At the DFT-PBEsol level, CuGaSSe (Cc) (at 4 GPa) shows a change in volume of -4.458 %.
According to PBEsol+D3(BJ), InGa2As2Bi (P3m1) (on the lattice of InGa2As2Sb) has a density of states within about 0.2 eV of the Fermi level of 0.159 states/eV per atom.
When ZnSiN2 (Pna21) is measured, a = 5.246, b = 6.28, c = 5.022 Å (powder XRD, on the paper's own axes). At the DFT-PBE level, orthorhombic ZnSiN2 (Pna21) shows a lattice constant a of 5.283 Å, a lattice constant b of 6.310 Å, a lattice constant c of 5.072 Å, a density of 4.772 g/cm³, a mean distance to the nearest neighbour of 1.828 Å and a shortest distance from N to its first shell of neighbours of 1.748 Å.
According to DFT-PBE, Nb3Mn8Al (P3m1) has a net magnetic moment of 0.09 μB/atom.
According to DFT-PBEsol, ZrPt2NiSi4 (Pm) (+2.4% uniaxial strain along [001]) has a volume of 15.3 Å³/atom.
At the DFT-PBEsol level, S3SeZn4 (Pm) shows a density of 4.538 g/cm³, a mean distance to the nearest neighbour of 2.334 Å, a lattice constant a of 9.135 Å, a lattice constant b of 3.831 Å, a lattice constant c of 9.144 Å and a β of the conventional cell of 93.03 °.
At the HSEsol level, a nanosheet of GeSe (+2.25% biaxial strain in its plane) shows a computed band gap of 1.10 eV.
At the DFT-PBEsol level, Mg3Zn5O8 (magnesium zinc oxide) (P3m1) (+2% biaxial strain in the (11-20) plane) shows a hole mass (harmonic mean over directions) of 0.729 m_e, an energy relative to the unstrained cell of 5.269 meV/atom and a mean in-plane stress, positive in tension of 3.782 GPa.